Calculations on NaAgPdH4 [P4/nmm, No. 129] with WC (remark: doubtful: it includes the strain energy of another functional's geometry) yield an energy relative to the I-4m2 order of -10.57 meV/atom.
With DFT (PBEsol), we obtain for CoCu [P63/mmc] (+1.6% uniaxial strain along [1-100]) a net magnetic moment of 0.77 μB/atom.
With LAK, we obtain for Ni2AsSb [Cm] a density of states within about 0.4 eV of the Fermi level of 0.424 states/eV per atom.
Calculations on Zn5S4Se [I-4m2, No. 119] with r2SCAN meta-GGA yield a formation energy of -0.95 eV/atom.
Calculations on WMoS3Se [P3m1, No. 156] (biaxially strained by -1.5% in the (0001) plane, cell otherwise fixed) with PBE+D3(BJ) yield a mean distance to the nearest neighbour of 2.416 Å, a shortest distance from W to its first shell of neighbours of 2.396 Å and a longest distance from W to its first shell of neighbours of 2.517 Å.
Calculations on AlCl3 [C2/m] (+2% biaxial strain in the (001) plane) with PBE+D3(BJ) yield a volume of 23.0 Å³/atom. Experimentally, unstrained AlCl3 (C2/m) has a volume of 22.09 Å³/atom (diffraction).
With PBE+D3(BJ), we obtain for Bi2Sb2Se3Te3 [R3m] (-3% biaxial strain in the (0001) plane) (remark: doubtful: the gap is so narrow that the bands may be inverted) a hole mass (harmonic mean over directions) of 0.193 m_e.
With DFT (PBE), we obtain for cubic barium zirconium oxide (remark: without LO-TO splitting) a highest zone-center phonon frequency of 470 cm-1. As measured, it has a highest zone-centre phonon of 516 cm⁻¹ (cubic perovskite, single crystal, infrared reflectivity with Kramers-Kronig analysis).
With DFT (PBEsol), we obtain for a nanosheet of SnBi2Te4 an electron affinity of 4.40 eV.
Calculations on a nanosheet of SnSSe with HSEsol yield an ionization energy of 6.71 eV.
Calculations on SrSe (strontium monoselenide) [Fm-3m, No. 225] (strained +3.6% in shear between [001] and [110]) with HSE06@PBE yield a theoretical smallest direct gap of 3.570 eV. Measurements on unstrained SrSe (NaCl structure, Fm-3m) find a smallest direct gap of 4.47 eV (2 K, at X).
With DFT (PBE), we obtain for LaYSc2O6 [R32] (at 8 GPa) a theoretical band gap of 3.96 eV.
With PBE0, we obtain for SnSi4C5 [I-4m2] (-1.5% biaxial strain in the (001) plane) a theoretical smallest direct gap of 2.894 eV.
With Stillinger-Weber (force field), we obtain for Hg3Zn2Se2Te3 [R3m] (+1.2% uniaxial strain along [11-20]) a volume of 29.2 Å³/atom.
With MACE-MPA-0+D3(BJ) (machine-learned potential), we obtain for AlBN2 [P-6m2] a volume of 11.3 Å³/atom.
With PET-OMat-S+D3(BJ) (machine-learned potential), we obtain for a nanosheet of TiBr3 (titanium(III) bromide) (+0.75% in-plane biaxial strain) an energy relative to the unstrained cell of 0.473 meV/atom and a mean in-plane stress, positive in tension of 0.230 N/m.
With AM05, we obtain for GeSi3C3Sn [P3m1, No. 156] a density of states within about 0.2 eV of the Fermi level of 0.145 states/eV per atom.
Calculations on SnGe8Si [Cm, No. 8] ((001) biaxial strain, ε = +1.5%) with DFT (PBEsol) yield a volume of 24.0 Å³/atom.
With r2SCAN meta-GGA, we obtain for ZrTiO4 (zirconium titanate) [Pmma, No. 51] ((001) biaxial strain, ε = -3%) an energy relative to the unstrained cell of 20.39 meV/atom and a mean in-plane stress, positive in tension of -8.418 GPa.
Calculations on HfGeO4 (hafnium germanate) [Pc, No. 7] with SevenNet-l3i5 (machine-learned potential) yield a shear modulus (Hill average) of 88.20 GPa, a Young's modulus (Hill average) of 230.2 GPa, a Poisson's ratio (Hill average) of 0.305, a longitudinal speed of sound in a polycrystal of 6.217 km/s, a transverse speed of sound in a polycrystal of 3.294 km/s and an elastic Debye temperature of 496.9 K.
Calculations on Mg4YNbO8 [I-4] with DFT (PBE) yield a density of 3.325 g/cm³, a mean distance to the nearest neighbour of 1.914 Å, a lattice constant a of 7.475 Å, a lattice constant c of 7.275 Å and a mean distance from the Y site to its 4 nearest neighbours of 2.112 Å.
Calculations on CsPbBrCl2 perovskite [P4/mmm, No. 123] (+0.75% axial strain in the [001] direction) with GW (G0W0 from PBE) yield a theoretical band gap of 2.71 eV. When unstrained CsPbBrCl2 (alloy, Pnma) is measured, the band gap is 2.88 eV.
With DFT (PBEsol), we obtain for SiGe [P3m1] (-0.75% biaxial strain in the (0001) plane) a lattice constant a of 3.903 Å, a lattice constant c of 9.640 Å, a density of 3.945 g/cm³, a mean distance to the nearest neighbour of 2.378 Å, a shortest distance from Si to its first shell of neighbours of 2.345 Å and a longest distance from Si to its first shell of neighbours of 2.404 Å.
With r2SCAN meta-GGA, we obtain for Cd4SSeTe2 [P3m1, No. 156] a lattice constant a of 4.446 Å, a lattice constant c of 29.03 Å, a density of 5.452 g/cm³ and a mean distance to the nearest neighbour of 2.683 Å.